At the r2SCAN level, PtPbCSn (space group P3m1) (at 12 GPa) shows a density of states within about 0.2 eV of the Fermi level of 0.400 states/eV per atom. At the PBE level, Fe2Co2PtNi (space group #99) (+2.4% biaxial strain in the (001) plane) shows a density of states within about 0.2 eV of the Fermi level of 0.709 states/eV per atom, a spin polarisation near the Fermi level of -60.39 %, a largest spin moment on one atom of 2.814 μB, an energy relative to the unstrained cell of 6.689 meV/atom and a mean in-plane stress, positive in tension of 3.858 GPa. At the rev-vdW-DF2 level, PtSSe (space group P63mc) (at 1 GPa) shows a density of states within about 0.2 eV of the Fermi level of 0.598 states/eV per atom. According to PBE, ordered W0.25Mo0.75 (space group #65) (-4.5% uniaxial strain along [010], other dimensions held) has a density of states within about 0.2 eV of the Fermi level of 0.602 states/eV per atom and a mean Fermi velocity of 7.486 10⁵ m/s. At the LDA level, Ti2SiPb (space group #187) (on the lattice of Ti2SiGe) shows a density of states within about 0.2 eV of the Fermi level of 0.599 states/eV per atom and a mean Fermi velocity of 2.870 10⁵ m/s. At the PBEsol level, V3Ge (space group #194) shows a density of states within about 0.2 eV of the Fermi level of 1.468 states/eV per atom, a spin polarisation near the Fermi level of -1.88 % and a largest spin moment on one atom of 0.032 μB. According to revPBE, Sr2NbTiO6 (space group #87) has a density of states within about 0.2 eV of the Fermi level of 0.224 states/eV per atom. According to PBEsol, Pb3SiC2 (space group #156) (at 0.5 GPa) has a density of states within about 0.2 eV of the Fermi level of 0.287 states/eV per atom. According to PBEsol, B2 ruthenium monosilicide has a density of states within about 0.2 eV of the Fermi level of 0.116 states/eV per atom. At the PBE level, silver indium sulfide (AgInS2) (space group #166) (on the lattice of AgBiS2) (remark: doubtful) shows a density of states within about 0.2 eV of the Fermi level of 0.095 states/eV per atom. According to LDA, CsCl-type iron monoaluminide has a density of states within about 0.2 eV of the Fermi level of 1.076 states/eV per atom, a mean Fermi velocity of 3.284 10⁵ m/s, a spin polarisation near the Fermi level of -60.01 %, a shear modulus (Hill average) of 119.0 GPa, a Young's modulus (Hill average) of 298.7 GPa and an elastic constant C11 of 306.6 GPa. In experiments on it, the Young's modulus is 263 GPa (ordered bcc). According to PBEsol, half-Heusler MnPtSn (space group F-43m) has a density of states within about 0.2 eV of the Fermi level of 0.616 states/eV per atom, a mean Fermi velocity of 5.118 10⁵ m/s, a spin polarisation near the Fermi level of -19.67 % and a largest spin moment on one atom of 3.591 μB. In experiments on it, the ordered moment is 3.52 μB (cubic half-Heusler, for Mn, 2 K, powder neutron diffraction). At the SCAN level, Fe3CoB4 (space group #44) shows a density of states within about 0.2 eV of the Fermi level of 0.379 states/eV per atom, a spin polarisation near the Fermi level of -41.92 % and a largest spin moment on one atom of 1.981 μB. At the PBEsol level, ordered W0.5Mo0.5N (space group #164) (-0.5% biaxial strain in the (0001) plane) shows a density of states within about 0.2 eV of the Fermi level of 0.431 states/eV per atom, a mean Fermi velocity of 7.502 10⁵ m/s, an energy relative to the unstrained cell of 1.162 meV/atom and a mean in-plane stress, positive in tension of -3.639 GPa. According to PBE, Ag (space group Fm-3m) has a density of states within about 0.2 eV of the Fermi level of 0.255 states/eV per atom, a mean Fermi velocity of 14.41 10⁵ m/s, a shear modulus (Hill average) of 25.92 GPa, a Young's modulus (Hill average) of 70.75 GPa, an elastic constant C11 of 101.6 GPa and an elastic constant C12 of 80.19 GPa. In experiments on Ag (Fm-3m), the shear modulus is 27 GPa (isotropic), the Young's modulus is 82.7 GPa (293 K, isotropic aggregate), the C11 is 124 GPa (A1, single crystal, 298 K, adiabatic) and the C12 is 89.7 GPa (single crystal, 293 K, isothermal). According to GFN1-xTB (tight binding), NbWSSe3 (space group #156) (+2% biaxial strain in the (0001) plane) has a density of states within about 0.2 eV of the Fermi level of 0.820 states/eV per atom, an energy relative to the unstrained cell of 7.378 meV/atom and a mean in-plane stress, positive in tension of 3.078 GPa.